Simulation summary

formula; space group; case; expt.; functional; remark; result
rock-salt calcium sulfide; No. 225; +0.75% (001) biaxial strain; unstrained CaS (Fm-3m): smallest direct gap 5.3 eV; GW (G₀W₀@LDA); -; theoretical lowest direct band-gap energy E_dir 5.114 eV
CoAuNi2Si4; No. 6; -2% (001) biaxial strain; -; GGA-PBEsol; -; theoretical energy band gap 0.0 eV
Sc2AlGaO6; No. 8; lattice parameters set to In2AlGaO6 values; -; GGA-PBEsol; -; theoretical lowest direct band-gap energy E_dir 2.862 eV
VTe4; No. 15; -; -; r2SCAN+D3(BJ); -; "crystal density 6.444 g/cm3; nearest-neighbor distance averaged over all atoms 2.690 Å; a-axis lattice constant 14.08 Å; length of lattice vector b 11.82 Å; lattice parameter c 7.304 Å; β (conventional cell) 107.9 degrees"
NbCoSi2; No. 123; -; -; r²SCAN; -; cell volume per atom 13 Å³/atom
Ti3NiSi4; Pm; -; -; AM05; -; density of states within about 0.2 eV of the Fermi energy 0.489 states/eV per atom
Pb2ZrHfO6; Pmm2; +2% biaxial strain in the (001) plane; -; r²SCAN; -; electron effective mass 0.33 m_e
Fe2PSe5; No. 74; -; -; GGA-PBEsol; -; cell volume per atom 22 Å³/atom
vacancy-ordered double perovskite rubidium hexachlorotellurate; -; -2.4% (001) biaxial strain; unstrained Rb2TeCl6 (Fm-3m): refractive index 1.867 (powder, at 589 nm, grain immersion in white light); GGA-PBE; -; "lowest zone-center optical phonon frequency (negative if imaginary) -29.58 cm-1; average high-frequency dielectric constant 3.177; directionally averaged long-wavelength refractive index 1.782; optical birefringence (extraordinary minus ordinary) -0.004"
RuCoNi2; No. 187; -; -; LDA; -; net spin moment 0.7 μB/atom
Be2TaVP2; No. 187; -; -; LDA; doubtful: it includes the strain energy of another functional's geometry; formation energy -0.3 eV atom⁻¹
Ba2MnFeO6; P4/mmm; -; -; GGA-PBEsol; -; formation energy -2.2 eV atom⁻¹